{"formula": "Zn2GeSiN4", "sg": "P21", "xc": "DD-RSH-CAM with spin-orbit coupling", "calculated energy by which the lowest direct gap exceeds the band gap with the DD-RSH-CAM functional [eV]": 0.00}
{"formula": "Li2Mg12ScAlO16", "sg": "R-3m", "xc": "r2SCAN+rVV10", "calculated band gap Eg [eV]": 5.85}
{"formula": "Cd2SnP2Se", "sg": "I-4m2", "xc": "r2SCAN", "total magnetic moment per atom [μB per atom]": 0.00}
{"formula": "MnAg2", "sg": "I4/mmm", "xc": "r2SCAN", "heat of formation [eV per atom]": 0.03}
{"formula": "La2Zn17", "sg": "R-3m", "xc": "r2SCAN", "heat of formation [eV per atom]": -0.30, "experimental value": "formation enthalpy -473 kJ/mol (give or take 0.036, at 298 K, by solution calorimetry in tin)"}
{"formula": "Hf2CN", "sg": "I41/amd", "xc": "r2SCAN", "shear modulus [GPa]": 205, "tensile modulus [GPa]": 487}
{"formula": "InSbTe", "sg": "Pnma", "case": "temperature: 600, bands: hse06, carriers: electrons, doping: 19", "xc": "strained cells' levels (r2SCAN, without spin-orbit coupling)", "conduction-band deformation potential [eV]": 2.0}
{"formula": "Y4GaS3", "sg": "I4/mmm", "case": "spin-orbit: if heavy", "xc": "phonons alone in r2SCAN, at 300 K", "phonon contribution to the electrical resistivity at 300 K [micro-ohm cm]": 24.26, "electron MFP at 300 K (r²SCAN, incl. SOC correction if any) [nm]": 13.3}
{"formula": "TbCrO4", "sg": "I41/amd", "case": "(100) surface", "xc": "r2SCAN+rVV10", "surface energy γ [J m-2]": 0.75}
{"formula": "Zn3BeS4", "sg": "P-4m2", "xc": "r2SCAN", "total magnetic moment per atom [μB per atom]": 0.00}
{"formula": "Ca2ZnSb2O8", "sg": "C2/m", "xc": "HSE06", "calculated direct gap Eg^dir [eV]": 4.06}
{"formula": "Hf3Ni3Sb4", "sg": "I-43d", "case": "temperature: 300, bands: hse06, carriers: electrons, doping: 19", "xc": "strained cells' stresses (r2SCAN)", "longitudinal modulus M passed to AMSET [GPa]": 230}
{"formula": "Y3Pt3InSb2", "sg": "Imm2", "case": "(100)-oriented surface", "xc": "r2SCAN", "surface energy γ [J m-2]": 1.17}
{"formula": "6H-GaAs", "xc": "r2SCAN+rVV10", "volumetric mass density [g cm⁻³]": 5.34, "formation energy ΔEcp relative to the most competing phases [meV per atom]": -437, "cohesive energy per atom [eV per atom]": 3.48, "experimental value": "GaAs (F-43m): density 5.32 g/cm³ (semi-insulating), cohesive energy 3.35 eV per atom (Born-Haber cycle)"}
{"formula": "TlScTe2", "sg": "R-3m", "xc": "r2SCAN+rVV10", "volume per atom [Å^3/atom]": 31.2}
{"formula": "CoAl5(BO3)6", "sg": "P-1", "xc": "r2SCAN", "volumetric mass density [g cm⁻³]": 3.83, "formation energy ΔEcp relative to the most competing phases [meV per atom]": 14, "cohesive energy per atom [eV per atom]": 6.47}
{"formula": "LiTa8Mo4N16", "sg": "P4/mmm", "xc": "r2SCAN", "volume per atom [Å^3/atom]": 10.6}
{"formula": "PtTe", "sg": "R-3m", "xc": "r2SCAN+D4", "bulk modulus K [GPa]": 50}
{"formula": "GeF2", "sg": "P212121", "xc": "r2SCAN+D4", "volumetric mass density [g cm⁻³]": 3.91, "formation energy ΔEcp relative to the most competing phases [meV per atom]": 11, "experimental value": "density 3.64 g/cm³ (orthorhombic, 298 K)"}
{"formula": "CaHf6TiCo6PtSb7As", "sg": "R3m", "xc": "HSE06", "κ_lat (a axis, 300 K, HSE06 BTE) [W/(m K)]": 8.75, "lattice thermal conductivity κb at 300 K from HSE06 BTE calculations [W/(m K)]": 8.75, "HSE06 lattice thermal conductivity κ_lat in the c direction at 300 K from the phonon Boltzmann equation [W/(m K)]": 2.19, "MFP below which phonons contribute 50% of κ_lat at 300 K (HSE06, BTE) [nm]": 48.4, "κL,avg (300 K, isotopically pure, BTE, HSE06) [W/(m K)]": 6.61, "relative weight of the four-phonon channel in the scattering of phonons that carry heat, from HSE06-based Boltzmann transport at 300 K [%]": 2.5}
{"formula": "CdI2-type GeI2", "sg": "P-3m1", "xc": "HSE06, on the structure from r2SCAN+rVV10, of the electrons alone, at long wavelengths", "Δn (HSE06)": 0.558, "refractive index n (HSE06)": 2.652}
{"formula": "In2GeO2N2", "sg": "Imma", "case": "(001)-oriented surface", "xc": "r2SCAN+rVV10", "surface energy γ [J m-2]": 1.00}
{"formula": "Hf4Ti2RhIr5Bi2Sb4", "sg": "P-4m2", "xc": "r2SCAN", "heat of formation [eV per atom]": -0.89}
{"formula": "Ta3S2", "sg": "Aem2", "xc": "r2SCAN+rVV10", "shear modulus [GPa]": 79, "tensile modulus [GPa]": 199}
{"formula": "Si3P4", "sg": "C2/m", "xc": "r2SCAN", "heat of formation [eV per atom]": -0.12}
{"formula": "NaLi2Al3(N3)3N3", "sg": "Pmn21", "xc": "DD-r2SCANH", "calculated band gap Eg [eV]": 5.42}
{"formula": "ScOI", "sg": "C2/m", "xc": "r2SCAN+rVV10", "shear modulus [GPa]": 21, "tensile modulus [GPa]": 52}
{"formula": "MgGa2Se2S2", "sg": "R-3m", "xc": "r2SCAN+rVV10", "volume per atom [Å^3/atom]": 22.5}
{"formula": "WTc3", "sg": "P42/mmc", "case": "(211)-oriented surface", "xc": "r2SCAN", "electron work function [eV]": 4.52}
{"formula": "TmFe4Si2", "sg": "Pnnm", "xc": "r2SCAN", "remark": "4f moments left out; the magnetic order is undecided", "total magnetic moment per atom [μB per atom]": 1.29}
{"formula": "Fe2O3", "sg": "C2/m", "xc": "r2SCAN+U", "volumetric mass density [g cm⁻³]": 4.85, "formation energy ΔEcp relative to the most competing phases [meV per atom]": 46, "experimental value": "Fe2O3 (γ (maghemite)): density 5 g/cm³"}
{"formula": "CaYSe2", "sg": "P4/mmm", "xc": "r2SCAN", "volumetric mass density [g cm⁻³]": 4.83, "formation energy ΔEcp relative to the most competing phases [meV per atom]": 20, "cohesive energy per atom [eV per atom]": 4.96, "total DOS at the Fermi energy [per eV per atom]": 0.29}